First-principles data

* RbNa₃Th₂F₁₂ in P3, #143: r²SCAN calculated bandgap energy 7.41 eV
* CsBe₂As₂ in I4/mmm, #139: r2SCAN+rVV10 calculated bandgap energy 0.00 eV
* Ta2O5 in I41/amd: HSE calculated bandgap energy 3.80 eV [experimental value: Ta2O5 (phase not stated): band gap = 4.0 eV]
* SeOCl₂ in P-1, #2: r2SCAN+D4 calculated bandgap energy 3.04 eV
* CaMgV₂O₄ in R-3m, #166: r²SCAN calculated bandgap energy 1.31 eV
* CaNbSe₂ in P-1, #2: HSE calculated bandgap energy 0.54 eV
* KSi2N3 in Cmc21: HSE calculated bandgap energy 5.06 eV
* ZnS in R-3m, #166: r2SCAN+rVV10 calculated bandgap energy 2.55 eV [experimental value: ZnS (zinc-blende, F-43m): band gap = 3.67 eV (298 K, direct, optical absorption)]
* ZrCuSiAs-type LaZnAsO in P4/nmm: HSE calculated bandgap energy 1.31 eV [experimental value: band gap = 1.5 eV (tetragonal ZrCuSiAs-type, quoted from earlier work)]
* LiBaInSb₂ in I-4m2, #119, nonmagnetic calculation: r²SCAN calculated bandgap energy 0.39 eV
* Ra₃BaGe₂ in P2₁/m, #11: r2SCAN+rVV10 calculated bandgap energy 0.16 eV
* KNO in C2/m, #12: DD-r2SCANH calculated bandgap energy 7.21 eV
* NaMnAs in Pnma, #62: r2SCAN+rVV10 calculated bandgap energy 1.24 eV
* kalsilite (KAlSiO4) in P63: HSE calculated bandgap energy 6.35 eV
* ZrP₂S₆ in P4₂/m, #84: r²SCAN calculated bandgap energy 1.90 eV
* SrCaMg₂Si₂ in P4mm, #99, start: HSE06: GW (G₀W₀@HSE06) calculated bandgap energy 0.55 eV
* NiMn₄Fe₃O₈ in R-3, #148: PBE+U calculated bandgap energy 1.34 eV
* Ba₂Ca₂P₂Te in R-3m, #166: HSE calculated bandgap energy 2.16 eV
* ZnFeI₂F₂ in I4₁22, #98: r2SCAN+U calculated bandgap energy 2.58 eV
* LiNi2SbO6 in R3: r²SCAN calculated bandgap energy 1.16 eV
* LaPdH3 in P-6m2: r²SCAN calculated bandgap energy 0.97 eV
* MnTeO₃ in Pnma, #62: GGA-PBEsol calculated bandgap energy 1.06 eV
* B3SeS4 in P21/m: HSE06+D3 calculated bandgap energy 2.20 eV
* Lu₃InSe₆ in C2/m, #12: r2SCAN+rVV10 calculated bandgap energy 1.14 eV
* At2ICl in Pm: r2SCAN+rVV10 calculated bandgap energy 0.84 eV
* CaAl2Se4 in Cccm: HSEsol calculated bandgap energy 3.83 eV
* Ag₂WO₄ in Fmm2, #42: HSE calculated bandgap energy 2.45 eV [experimental value: Ag2WO4 (Fd-3m): band gap = 3.21 eV (powder, diffuse reflectance)]
* CaZr₂F₁₀ in C2/m, #12: PBE0 calculated bandgap energy 9.73 eV
* CsTl₄BrF₄ in Cmcm, #63: HSE calculated bandgap energy 3.89 eV
* LiGe₂BN₄ in Pc, #7: DD-r2SCANH with spin-orbit coupling calculated bandgap energy 4.97 eV
* Si2O3ClF in P3, start: r²SCAN: GW (G₀W₀@r2SCAN) calculated bandgap energy 10.02 eV
* K2Y4Cu4Se9 in C2/m: HSE calculated bandgap energy 1.59 eV